{"compound": "Mo2Zr3Si3", "space_group": "No. 193", "system": "lattice fixed to that of Zr3Ti2Si3", "method": "r²SCAN", "density of states within about 0.4 eV of the Fermi level [states/eV per atom]": 0.530}
{"compound": "Ga3P2As", "space_group": "No. 9", "method": "PBE", "volume [Å³ per atom]": 22.1}
{"compound": "TiHf2ZrS8", "space_group": "No. 21", "system": "+3% axial strain along [001] at fixed cross-section", "method": "PBE", "energy relative to the unstrained cell [meV/atom]": 8.520, "uniaxial stress, positive in tension [GPa]": 3.811}
{"compound": "PtRhMo6", "space_group": "No. 123", "method": "PBEsol", "density of states within about 0.2 eV of the Fermi level [states/eV per atom]": 0.938}
{"compound": "Au6STeCl2", "space_group": "No. 5", "method": "PBE", "density [g/cm³]": 9.810, "mean distance to the nearest neighbour [Å]": 2.560, "lattice constant a [Å]": 6.991, "lattice constant b [Å]": 7.101, "lattice constant c [Å]": 9.638, "β of the conventional cell [°]": 92.09}
{"compound": "L21 GaZrCo2", "method": "r²SCAN", "elastic constant C12 [GPa]": 126.9, "elastic constant C44 [GPa]": 91.22, "largest spin moment on one atom [μB]": 0.771, "Poisson's ratio (Hill average)": 0.297, "longitudinal speed of sound in a polycrystal [km/s]": 5.752, "transverse speed of sound in a polycrystal [km/s]": 3.093}
{"compound": "Al3Ga2As5", "space_group": "No. 119", "system": "(001) biaxial strain, ε = +0.8%", "method": "GFN1-xTB (tight binding)", "volume [Å³ per atom]": 22.7}
{"compound": "Cd5S3SeTe", "space_group": "No. 44", "method": "LDA", "volume [Å³ per atom]": 26.7}
{"compound": "MnTe", "space_group": "No. 194", "system": "(11-20) biaxial strain, ε = +1%", "method": "PBEsol", "mean Fermi velocity [10⁵ m/s]": 3.297, "largest spin moment on one atom [μB]": 3.623, "energy relative to the unstrained cell [meV/atom]": 0.503, "mean in-plane stress, positive in tension [GPa]": 0.762, "experiment": "MnTe (P63/mmc): ordered moment 4.62 μB (for Mn, at 2 K, by neutron diffraction, on a single crystal)"}
{"compound": "CdPbSe2", "space_group": "No. 8", "method": "LDA", "energy of formation [eV per atom]": -0.55}
{"compound": "GaInSe2", "space_group": "No. 160", "system": "uniaxial strain ε = +3% along [1-100]", "method": "r²SCAN+D3(BJ)", "volume [Å³ per atom]": 27.2}
{"compound": "rock-salt LiCl", "space_group": "No. 225", "system": "uniaxial strain ε = -2% along [111]", "method": "PBE", "lowest optical phonon at the zone centre (negative if imaginary) [cm⁻¹]": 184.7}